ordered Ca3Mg0.5Cd1.5Al (I4mm, tetragonal) by SevenNet-0 (machine-learned potential) (remark: without LO-TO splitting) -> highest zone-center phonon frequency 187 cm-1
FrInO2 (I-42d), -2% uniaxial strain along [100] by r2SCAN (remark: without LO-TO splitting) -> highest zone-center phonon frequency 693 cm-1
I1 Li1 O6 Ti2 (R3, rhombohedral) by HSE06 (remark: without LO-TO splitting) -> highest zone-center phonon frequency 778 cm-1
Be1 Mg1 Se4 Zn2 (P3m1, trigonal) by SevenNet-0 (machine-learned potential) (remark: without LO-TO splitting) -> highest zone-center phonon frequency 490 cm-1
Ag2 Ba1 Mg1 O8 V2 (P-3, trigonal), ε_[1-100] = +0.75%, uniaxial by HSE06 (remark: without LO-TO splitting) -> highest zone-center phonon frequency 911 cm-1
Hf3 S2 Se2 Te2 (P3m1, trigonal), (0001) plane strained biaxially by -2.25% by r2SCAN+D3(BJ) (remark: without LO-TO splitting) -> highest zone-center phonon frequency 309 cm-1
C6 Si5 Ti1 (P3m1, trigonal) by PBEsol (remark: without LO-TO splitting) -> highest zone-center phonon frequency 898 cm-1
Al3 Ca2 Pd1 (R-3m, rhombohedral) by MACE-MPA-0 (machine-learned potential) (remark: without LO-TO splitting) -> highest zone-center phonon frequency 283 cm-1
AgCu (R-3m) by optPBE-vdW (remark: without LO-TO splitting) -> highest zone-center phonon frequency 194 cm-1
SrCo2Pb2 (I4/mmm) by PBEsol (remark: without LO-TO splitting) -> highest zone-center phonon frequency 216 cm-1
Ba1 Co1 Mn1 P2 (I-4m2, tetragonal) by PBEsol (remark: without LO-TO splitting) -> highest zone-center phonon frequency 435 cm-1
rock salt InSe (Fm-3m, cubic), (001) plane strained biaxially by +2.25% by PET-OMAD-S (machine-learned potential) (remark: without LO-TO splitting) -> highest zone-center phonon frequency 125 cm-1; vs observed: unstrained InSe (gamma (layered), R3m): highest zone-centre phonon = 227 cm⁻¹ (Raman)
Ba2 Hf1 O4 (Pbam, orthorhombic) by PBEsol (remark: without LO-TO splitting) -> highest zone-center phonon frequency 615 cm-1
Al2 Ga1 Ir6 Zn3 (Immm, orthorhombic), strained +3.6% in shear between [001] and [010] by r2SCAN (remark: without LO-TO splitting) -> highest zone-center phonon frequency 352 cm-1
Ga1 W1 Zn2 (P4/mmm, tetragonal) by r2SCAN (remark: without LO-TO splitting) -> highest zone-center phonon frequency 231 cm-1
Ag2 Cl6 Na1 Sc1 (R3, rhombohedral), (0001) plane strained biaxially by +0.75% by r2SCAN (remark: without LO-TO splitting) -> highest zone-center phonon frequency 282 cm-1